Calculated properties

Crystal; Space group; System; Theory; Remark; Result; lab value
Mn5Fe2Pd7; P4/mmm; on the lattice of Mn5Fe2Ni7; r²SCAN; -; "DOS within ~0.4 eV of EF 0.560 states/eV per atom; spin polarisation near the Fermi level -61.32 %; maximum local spin moment 3.973 μB"; -
FeCoPd6; P4/mmm; -; PET-OMat-S (machine-learned potential); -; B0 144 GPa; -
Li₂CaGeSe₄; I4̄2m; -; PET-OMat-S (machine-learned potential); without LO-TO splitting; highest Γ-point phonon frequency 347 cm^-1; -
Ti4NiGaN2; P-6m2; -1% uniaxial strain along [1-100]; PBEsol; -; "DOS within ~0.2 eV of EF 0.702 states/eV per atom; energy relative to the unstrained structure 1.037 meV/atom; tension-positive uniaxial stress -2.552 GPa"; -
SnBr2; Pnma; -1.5% uniaxial strain along [001]; rev-vdW-DF2; -; average electron effective mass 0.52 m0; -
TlAgSe; P4/nmm; -; LDA; without LO-TO splitting; highest Γ-point phonon frequency 149 cm^-1; -
WTeO₆; Cmmm; (100) biaxial strain, ε = +0.8%; r²SCAN; doubtful; direction-averaged hole mass mh (harmonic mean) 1.667 m0; -
InSeCl₇; P1; at 3 gigapascals; HSE06+D3; -; calculated min. direct gap 4.206 eV; -
KTlZn₂P₂; P3̄m1; -; r²SCAN; without LO-TO splitting; highest Γ-point phonon frequency 342 cm^-1; -
MgLaNi₂Ga₂; P3̄m1; (0001) biaxial strain, ε = +2.4%; PBEsol; doubtful; energy relative to the unstrained structure 11.67 meV/atom; -
CsAgSe; Cmcm; -; LDA; doubtful: it includes the strain energy of another functional's geometry; heat of formation -0.66 eV atom⁻¹; -
CO₂-III; -; at 1 gigapascals; rVV10; -; mean atomic volume 13.0 A^3/atom; CO2 (Pa-3) at ambient pressure: volume = 14.82 Å³/atom (150 K, diffraction)